DFT results

formula  symmetry  case  experiment  functional  remark  result
tetragonal PdPt4V5  No. 123  substitutional Au on the Pt site (site 2 of 2), Au doping level: 25%  -  r²SCAN  -  a-axis lattice constant 2.691 Å; length of lattice vector c 19.67 Å; average bond length at the dopant site (12 nearest neighbors) 2.778 Å; ΔV_atom/V_atom 1.634 %
orthorhombic Sn2Mg2Sr  No. 67  substitutional Ge on the Sn site (4-fold site), 1 in every 12 substituted  -  GGA-PBEsol  -  a-axis lattice constant 6.673 Å; lattice constant b 6.699 Å; length of lattice vector c 12.08 Å; average bond length at the dopant site (4 nearest neighbors) 2.757 Å; ΔV_atom/V_atom -1.181 %
orthorhombic AlPtLu  No. 62  substitutional Zr on the Lu site, 1 in every 8 substituted  -  r²SCAN  -  a-axis lattice constant 6.732 Å; lattice constant b 4.338 Å; length of lattice vector c 7.629 Å; average bond length at the dopant site (11 nearest neighbors) 3.036 Å; ΔV_atom/V_atom -0.731 %
orthorhombic ScPoBr  No. 59  -  -  HSE06+D3  -  a-axis lattice constant 3.981 Å; lattice constant b 5.968 Å; length of lattice vector c 8.004 Å; density ρ 5.830 g cm⁻³; mean nearest-neighbour distance 2.773 Å; mean interlayer spacing ⟨d⟩ 8.004 Å
L10 PtNi  -  substitutional Cd on the Pt site, Cd doping level: 12.5%  -  GGA-PBEsol  -  a-axis lattice constant 2.700 Å; length of lattice vector c 3.569 Å; average bond length at the dopant site (12 nearest neighbors) 2.676 Å; ΔV_atom/V_atom 1.424 %
Sr2MgAu4In3  C222  Cd substituting for Au (site 1 of 3), 1 in 12  -  r²SCAN  -  a-axis lattice constant 6.649 Å; lattice constant b 6.599 Å; length of lattice vector c 11.35 Å; average bond length at the dopant site (4 nearest neighbors) 2.849 Å; ΔV_atom/V_atom 0.322 %
rhombohedral FeLa2LiO6  No. 148  substitutional Ge on the Fe site, 1 in every 4 substituted  -  r²SCAN  not the ground state  a-axis lattice constant 5.472 Å; length of lattice vector c 13.09 Å; average bond length at the dopant site (6 nearest neighbors) 1.886 Å; ΔV_atom/V_atom 0.894 %
trigonal AlCu5  No. 156  substitutional Zn on the Al site (site 1 of 2), Zn doping level: 25%  -  r²SCAN  -  a-axis lattice constant 2.596 Å; length of lattice vector c 24.68 Å; average bond length at the dopant site (12 nearest neighbors) 2.596 Å; ΔV_atom/V_atom -0.494 %
tetragonal Al2MnFe  No. 123  -  -  r²SCAN  -  a-axis lattice constant 2.891 Å; length of lattice vector c 5.959 Å
orthorhombic Sn4Ga3MgSr2  No. 21  -  -  r²SCAN  doubtful: the k-mesh, or the interpolation on it, may be too coarse  a-axis lattice constant 6.928 Å; lattice constant b 7.126 Å; length of lattice vector c 10.87 Å
α-UNa2O4  -  substitutional N on the O site (5-fold site), N doping level: 6.25%  -  GGA-PBEsol  -  a-axis lattice constant 5.705 Å; lattice constant b 9.730 Å; length of lattice vector c 3.498 Å; mean dopant–nearest-neighbour distance 1.868 Å; ΔV_atom/V_atom 0.161 %
tetragonal In6ScY  No. 123  -  -  r²SCAN  -  a-axis lattice constant 4.555 Å; length of lattice vector c 9.117 Å
hexagonal AuNaS  No. 194  -  -  r²SCAN  -  a-axis lattice constant 4.234 Å; length of lattice vector c 7.974 Å
monoclinic CuNiLa2Si4  No. 5  substitutional Al on the Si site (site 4 of 4), 1 in every 16 substituted  -  r²SCAN  -  a-axis lattice constant 4.247 Å; lattice constant b 16.86 Å; length of lattice vector c 4.115 Å; average bond length at the dopant site (4 nearest neighbors) 2.460 Å; ΔV_atom/V_atom 0.467 %
MoNCl3  P-1  -  a = 9.14, b = 7.67, c = 8.15 Å (X-ray diffraction, on the paper's own axes), density 2.93 g/cm³ (X-ray density)  r2SCAN+rVV10  -  a-axis lattice constant 7.737 Å; lattice constant b 8.115 Å; length of lattice vector c 9.104 Å; density ρ 2.934 g cm⁻³; mean nearest-neighbour distance 2.052 Å; mean interlayer spacing ⟨d⟩ 6.706 Å
rhombohedral AlAuS2  No. 166  -  -  r²SCAN  -  a-axis lattice constant 3.541 Å; length of lattice vector c 21.43 Å; density ρ 6.168 g cm⁻³; mean nearest-neighbour distance 2.327 Å; minimum nearest-neighbour distance 2.300 Å
YIr2Si2  Cmme  -  -  r²SCAN  -  a-axis lattice constant 5.816 Å; lattice constant b 5.820 Å; length of lattice vector c 9.818 Å
rhombohedral Ca2NBr  No. 166  -  a = 3.717, c = 21.558 Å  r²SCAN  -  a-axis lattice constant 3.710 Å; length of lattice vector c 20.60 Å
rhombohedral Al9Mg5  No. 166  -  -  r²SCAN  -  a-axis lattice constant 5.358 Å; length of lattice vector c 32.18 Å
trigonal Bi2In3AgAu4  No. 156  substitutional Sn on the Bi site (11-fold site), 1 in every 6 substituted  -  GGA-PBEsol  -  a-axis lattice constant 4.459 Å; length of lattice vector c 13.61 Å; average bond length at the dopant site (11 nearest neighbors) 3.104 Å; ΔV_atom/V_atom -0.953 %
stibnite Sb2S3  No. 62  substitutional Au on the Sb site (5-fold site), 1 in every 16 substituted  -  r2SCAN+rVV10  -  a-axis lattice constant 11.61 Å; lattice constant b 3.806 Å; length of lattice vector c 11.19 Å; average bond length at the dopant site (5 nearest neighbors) 2.513 Å; ΔV_atom/V_atom 0.150 %
monoclinic Pb6S2SeTe3  No. 5  -  -  HSE  -  a-axis lattice constant 7.701 Å; lattice constant b 13.39 Å; length of lattice vector c 7.706 Å
hexagonal Li3Sb  P63/mmc  Hg substituting for Li (9-fold site), 16.7% Hg  -  r²SCAN  -  a-axis lattice constant 4.680 Å; length of lattice vector c 8.512 Å; average bond length at the dopant site (9 nearest neighbors) 2.935 Å
A15 SnTa3  -  substitutional Bi on the Sn site, Bi doping level: 25%  -  r²SCAN  -  a-axis lattice constant 5.308 Å; average bond length at the dopant site (12 nearest neighbors) 3.008 Å; ΔV_atom/V_atom 0.762 %
trigonal Ta3HfC2  No. 164  -  -  r²SCAN  -  a-axis lattice constant 6.293 Å; length of lattice vector c 5.026 Å
D024 TiPd3  P63/mmc  Cr substituting for Ti (site 1 of 2), 1 in 12  -  r²SCAN  -  a-axis lattice constant 5.510 Å; length of lattice vector c 8.981 Å; average bond length at the dopant site (12 nearest neighbors) 2.771 Å; ΔV_atom/V_atom 0.045 %
orthorhombic GaCo2AgF8  No. 65  -  -  r²SCAN  not the ground state  a-axis lattice constant 6.651 Å; lattice constant b 6.847 Å; length of lattice vector c 6.588 Å
trigonal MnFrO6At  No. 149  -  -  r²SCAN  not the ground state  a-axis lattice constant 5.191 Å; length of lattice vector c 7.025 Å
AgInSSe  I212121  Ge substituting for In, 1 in 8  -  r²SCAN  -  a-axis lattice constant 5.919 Å; lattice constant b 6.088 Å; length of lattice vector c 11.58 Å; average bond length at the dopant site (4 nearest neighbors) 2.460 Å; ΔV_atom/V_atom -0.597 %
Ir5Au  P2/m  -  -  r²SCAN  -  a-axis lattice constant 3.890 Å; lattice constant b 3.884 Å; length of lattice vector c 6.193 Å; density ρ 21.65 g cm⁻³; mean nearest-neighbour distance 2.687 Å; average distance between Au and its 12 nearest neighbours 2.788 Å
tetragonal SnPb4Se2Te3  No. 107  -  -  HSE  -  a-axis lattice constant 4.494 Å; length of lattice vector c 32.03 Å; density ρ 7.642 g cm⁻³; mean nearest-neighbour distance 3.031 Å; minimum nearest-neighbour distance 2.937 Å
3R-MoS2  -  substitutional As on the Mo site, 1 in every 16 substituted  -  r2SCAN+D3(BJ)  -  a-axis lattice constant 3.205 Å; length of lattice vector c 18.18 Å; average bond length at the dopant site (6 nearest neighbors) 2.448 Å; ΔV_atom/V_atom 0.704 %